Simulation summary

Calculations on NaSrCdBi in F-43m with GGA-PBEsol yield a speed of sound (longitudinal, polycrystalline) of 2.850 km s⁻¹, a transverse acoustic velocity vT in polycrystalline form of 1.593 km s⁻¹ and an elastic-constant Debye temperature TD of 170.2 K.
With HSE12, we obtain for Ag2ZnSiO4 in Pc a computed min. direct gap of 2.812 eV.
With r²SCAN, we obtain for ordered Cs2.5Na0.5H2F in Cmmm a volume of 28.4 Å³/atom.
With GGA-PBEsol, we obtain for ordered CdSe0.5Te0.5 in Pmmn a computed E_gap of 0.00 eV.
With r²SCAN, we obtain for ordered AgPbBr0.5Cl2.5 in Cm an average high-frequency dielectric constant of 3.561 and an orientationally averaged refractive index in the long-wavelength limit of 1.887.
With PET-OMAD-S (machine-learned potential), we obtain for Al2Pd in I4/mmm an E_f of -0.59 eV per atom.
Calculations on ZnPbTe2 in P-4m2 with HSE yield a volume of 37.4 Å³/atom.
When unstrained BeSe (F-43m) is measured, the band gap is 4.2 eV. With SCAN, we obtain for BeSe (beryllium selenide) in P42/mnm (+2% uniaxial strain along [001], other dimensions held) a computed E_gap of 3.35 eV.
With r²SCAN, we obtain for F6MoSr in I4/m (+1% uniaxial strain along [110]) a unit-cell edge length a of 6.207 Å, a lattice constant c of 8.733 Å, a density ρ of 2.938 g/cm3, an avg. NN distance rNN of 2.012 Å, a minimum first-shell distance around Sr of 2.397 Å and a maximum first-shell Sr–neighbour separation r_max of 2.469 Å.
Calculations on ordered SrNiSi2.5Ge0.5 in Amm2 with MACE-MPA-0 (machine-learned potential) yield a minimum optical phonon frequency ω_min at the Γ point (imaginary modes negative) of 101.4 1/cm.
With r²SCAN, we obtain for Be3SeTe3Zn in Pm (+2% biaxial strain in the (100) plane) a computed E_gap of 1.95 eV.
Calculations on BaCaO6RaSe in F-43m with r²SCAN (remark: doubtful) yield a mh* (harmonic average over directions) of 1.970 m₀.
Calculations on YSc3Ge4 in Cm with LDA (remark: doubtful: it includes the strain energy of another functional's geometry) yield an E_f of -0.90 eV per atom.
Calculations on O6Pt3Zn in Cmmm with GGA-PBEsol yield a minimum optical phonon frequency ω_min at the Γ point (imaginary modes negative) of 103.5 1/cm, a mean phonon thermal conductivity κph at a temperature of 300 K of 24.88 W/mK and an average lattice thermal conductivity of the isotopically pure crystal at room temperature of 25.35 W/mK.
Calculations on MgSnN2 (magnesium tin nitride) in R3m with r²SCAN yield a volume of 14.1 Å³/atom.
With r²SCAN, we obtain for SeZr2 in P63/mmc a minimum optical phonon frequency ω_min at the Γ point (imaginary modes negative) of 82.03 1/cm.
With r²SCAN, we obtain for As3In5O2S in Pmm2 (remark: doubtful: the cell and its end members may not have kept one structure) a formation energy referenced to the Pmm2 phases of In5As3S3 and In5As3O3 of 27.40 meV atom⁻¹.
Calculations on HfZn5 in Cmmm with GGA-PBEsol yield a minimum optical phonon frequency ω_min at the Γ point (imaginary modes negative) of 91.89 1/cm.
With GFN1-xTB (tight binding), we obtain for Al3PAs2 in P3m1 (+1.6% biaxial strain in the (0001) plane) a strain energy Es of 4.637 meV atom⁻¹ and an avg. in-plane stress (+ = tension) of 2.105 GPa.
Calculations on N5Sc3Y2 in I4/mmm with GGA-PBEsol yield a density ρ of 5.070 g/cm3, an avg. NN distance rNN of 2.259 Å, a unit-cell edge length a of 3.292 Å, a lattice constant c of 23.14 Å and an average distance from the Y site to its 6 nearest neighbors of 2.338 Å.
With PET-MAD-S 1.6 (machine-learned potential), we obtain for Hf2MoPd in P4/mmm (remark: without LO-TO splitting) a maximum zone-center phonon frequency (no LO-TO splitting) of 210 1/cm.
Calculations on MgHg3Se2Te2 in Cmm2 with LDA (remark: doubtful: it includes the strain energy of another functional's geometry) yield an E_f of -0.37 eV per atom.
Calculations on Hg3Se2SnTe2 in Fmm2 (on the lattice of SnPb3Se2Te2) with r²SCAN yield an avg. NN distance rNN of 2.737 Å and an average distance from the Hg site to its 6 nearest neighbors of 3.253 Å.
With r²SCAN, we obtain for SrSc2In3 in P4/mmm (on the lattice of CaSc2In3) an electronic density of states near the Fermi level (within about 0.2 eV) of 0.631 states/eV per atom, a ħω_p (directional average) of 3.306 eV, an ab-plane unscreened plasma frequency of 3.737 eV, a c-axis Drude plasma frequency of 2.204 eV, a direction-averaged resistivity scaling figure of merit (ρ0λ) of 20.77 10⁻¹⁶ Ω m² and a bulk resistivity × MFP, basal plane of 16.46 10⁻¹⁶ Ω m².
With vdW-DF-C09, we obtain for ordered Mg0.25Cd0.75S0.75Se0.25 in Cm an E_f of -0.91 eV per atom.
In experiments on CuInTe2 (I-42d), the volume is 29.33 Å³/atom (diffraction). Calculations on chalcopyrite copper indium telluride with LDA yield a volume of 29.2 Å³/atom.
With PBE0, we obtain for AlLaLi2O4 in I-42m (+0.8% biaxial strain in the (110) plane) a computed E_gap of 7.26 eV.
Calculations on N3Sc2Y in Cmcm with HSE yield a volume of 12.5 Å³/atom.
Calculations on ordered Ge0.25Si0.75 in P3m1 (at 8 GPa) with B1WC yield a computed E_gap of 0.93 eV.
Experimentally, PbBr2 (Pnma) at ambient pressure has a band gap of 4.23 eV (from exciton spectrum). Calculations on cotunnite-type lead(II) bromide (at 2 GPa) with HSE yield a computed E_gap of 4.09 eV.
When B (amorphous) is measured, the smallest direct gap is 2.08 eV (298 K, onset of direct absorption, tentative assignment, 0.37 um film, optical absorption). With HSE, we obtain for α-boron (at 2.5 GPa) a computed min. direct gap of 2.477 eV.
Calculations on HgPb2I2Cl2 in Cm with r2SCAN+rVV10+SOC yield a mh* (harmonic average over directions) of 0.470 m₀.